r²SCAN gives GaIn3Pt2 (Pn-3m) a mass per unit volume of 10.64 g/cm3, a mean nearest-neighbor separation of 2.731 angstrom, a unit-cell edge length a of 6.308 angstrom, a mean bond length at the In site for 4-fold coordination of 2.731 angstrom and a mean bond length at the Ga site for 4-fold coordination of 2.731 angstrom.
rev-vdW-DF2 predicts that InSb2Te3Se (Pm) has a mass per unit volume of 6.382 g/cm3, a mean nearest-neighbor separation of 2.984 angstrom, a unit-cell edge length a of 7.470 angstrom, a lattice parameter b of 4.295 angstrom, a unit cell dimension c of 13.53 angstrom and a ∠(a, c) of the conventional cell of 100.6 degrees.
r²SCAN predicts that FeVMn4Ge2N2 (I422) (remark: doubtful) has a mass per unit volume of 6.892 g/cm3, a mean nearest-neighbor separation of 2.095 angstrom, a unit-cell edge length a of 5.409 angstrom, a unit cell dimension c of 8.231 angstrom, a mean bond length at the Fe site for 2-fold coordination of 2.051 angstrom and a mean bond length at the V site for 2-fold coordination of 2.065 angstrom.
Experimentally, La5AgPb3 (P63/mcm) has a = 9.773, c = 6.89 Å (powder X-ray diffraction). r²SCAN predicts that La5AgPb3 (P63/mcm) has a mass per unit volume of 8.050 g/cm3, a mean nearest-neighbor separation of 3.303 angstrom, a unit-cell edge length a of 9.846 angstrom, a unit cell dimension c of 6.998 angstrom and a mean bond length at the Ag site for 8-fold coordination of 3.267 angstrom.